When cubic CaCu3Tc4O12 (No. 204) is calculated with r²SCAN+U, the volume per atom is 10.5 Å^3/atom.
We ran r²SCAN+rVV10 on trigonal InTaF8 (No. 150) and found that its volume per atom is 13.2 Å^3/atom.
When BaNiTe3 (P21/m) is calculated with r²SCAN+rVV10, the volume per atom is 31.0 Å^3/atom.
We ran r²SCAN+U on Ni2WO5 (P4mm) and found that its volume per atom is 12.6 Å^3/atom.
When cubic AcCoO3 (No. 221) is calculated with DFT (r2SCAN), the volume per atom is 11.8 Å^3/atom.
When BiNbO4 (P21) is calculated with DFT (r2SCAN), the volume per atom is 17.5 Å^3/atom. In the lab, BiNbO4 (P-1) shows a volume of 13.55 Å³/atom (diffraction).
When orthorhombic RaNdAgTe3 (No. 63) is calculated with r²SCAN+rVV10, the volume per atom is 34.3 Å^3/atom.
When triclinic BeGaSiP3 (No. 1) is calculated with r²SCAN+rVV10, the volume per atom is 17.7 Å^3/atom.
When cubic Ba2HfReO6 (No. 225) is calculated with DFT (r2SCAN), the volume per atom is 13.9 Å^3/atom.
When cubic Lu3ZnN (No. 221) is calculated with DFT (r2SCAN), the volume per atom is 19.6 Å^3/atom.
When orthorhombic Ti2GeO3 (No. 38) is calculated with r²SCAN+U, the volume per atom is 13.1 Å^3/atom.
When tetragonal Mn2Co2C (No. 123) is calculated with DFT (r2SCAN), the volume per atom is 11.4 Å^3/atom.
When tetragonal TaIr12In3B2 (No. 115) is calculated with DFT (r2SCAN), the volume per atom is 14.5 Å^3/atom.
We ran r²SCAN+U on orthorhombic Li3Mn(CO3)3 (No. 40) and found that its volume per atom is 10.4 Å^3/atom.
We ran r²SCAN+U on Cu2Si2O7 (R3) and found that its volume per atom is 14.2 Å^3/atom.
When monoclinic AgTaSb2Te6 (No. 11) is calculated with r²SCAN+rVV10, the volume per atom is 29.7 Å^3/atom.
When orthorhombic Zr2Zn2In (No. 65) (spin polarisation off) is calculated with DFT (r2SCAN), the volume per atom is 18.9 Å^3/atom.
We ran r²SCAN+rVV10 on orthorhombic CuC5 (No. 65) and found that its volume per atom is 13.3 Å^3/atom.
We ran r²SCAN+rVV10 on rhombohedral CuCo2Se3 (No. 160) and found that its volume per atom is 16.8 Å^3/atom.
We ran r²SCAN+rVV10 on orthorhombic KTlBr4 (No. 52) and found that its volume per atom is 35.0 Å^3/atom.
We ran hybrid DFT (HSE06) on rutile tin(IV) oxide and found that its volume per atom is 12.0 Å^3/atom. In experiments on it, the volume is 11.92 Å³/atom (diffraction).
We ran DFT (r2SCAN) on orthorhombic Ca3AlAs3 (No. 62) and found that its volume per atom is 24.5 Å^3/atom.
When rhombohedral HfSi2N4 (No. 148) is calculated with r²SCAN+rVV10, the volume per atom is 11.9 Å^3/atom.
We ran r²SCAN+rVV10 on rhombohedral Pt2ZrSe4 (No. 166) and found that its volume per atom is 22.2 Å^3/atom.
We ran r²SCAN+U+rVV10 on ZnNiSb2O5 (P-1) and found that its volume per atom is 15.4 Å^3/atom.
We ran r²SCAN+U on CuMgFeO3 (Cc) and found that its volume per atom is 12.0 Å^3/atom.
We ran r²SCAN+rVV10 on hexagonal RbLa2C6O6N6Cl (No. 176) and found that its volume per atom is 13.0 Å^3/atom.
We ran DFT (r2SCAN) on monoclinic Si3B4 (No. 12) and found that its volume per atom is 12.6 Å^3/atom.
When Ru7C (P21) is calculated with DFT (r2SCAN), the volume per atom is 12.8 Å^3/atom.
When orthorhombic NaLuGe (No. 62) is calculated with DFT (r2SCAN), the volume per atom is 25.3 Å^3/atom.
We ran r²SCAN+U on orthorhombic Lu2VO5 (No. 63) and found that its volume per atom is 12.4 Å^3/atom.